LuTaO4 (space group P-4m2) / DFT (LDA) / V/N: 10.6 Å^3/atom [experiment: LuTaO4 (P2/c): volume = 11.92 Å³/atom (diffraction)]
Hf$_2$Zr$_2$N$_3$ (space group #160), -1.5% biaxial strain parallel to (10-10) / PET-OMAD-S (machine-learned potential) / V/N: 13.0 Å^3/atom
ordered In$_{0.25}$Ga$_{0.75}$Sb (space group #156), +3% biaxial strain parallel to (0001) / PET-OMat-S (machine-learned potential) / V/N: 33.2 Å^3/atom
W$_3$MoS$_7$Se (space group #156) / GFN1-xTB (tight binding) / V/N: 17.3 Å^3/atom
Co$_9$Cu$_5$ (space group #156) / MEAM (force field) / V/N: 11.4 Å^3/atom
InAlPAs (space group #156), -1% biaxial strain parallel to (0001) / DFT (PBEsol) / V/N: 23.8 Å^3/atom
Mn$_2$Ir$_3$Cu$_3$ (space group #115), at 15 gigapascals / MACE-MPA-0 (machine-learned potential) / V/N: 12.5 Å^3/atom
TaSe$_2$ (space group #194) / PBE+D3(BJ) / V/N: 21.5 Å^3/atom [experiment: volume = 21.58 Å³/atom (diffraction)]
CuAu-ordered GaP$_{0.5}$As$_{0.5}$ (space group #115), uniaxially strained by +1% along [001] / DFT (PBE) / V/N: 22.7 Å^3/atom
IrTe$_2$ (space group #164) / DFT (LDA) / V/N: 23.5 Å^3/atom [experiment: IrTe2 (C2): volume = 23.77 Å³/atom (100 K, diffraction)]
ZnSiBi2 (space group P4/mmm) / DFT (PBEsol) / V/N: 23.1 Å^3/atom
Rb$_2$Au$_2$Zr$_2$PN$_3$ (space group #42) / DFT (PBEsol) / V/N: 24.9 Å^3/atom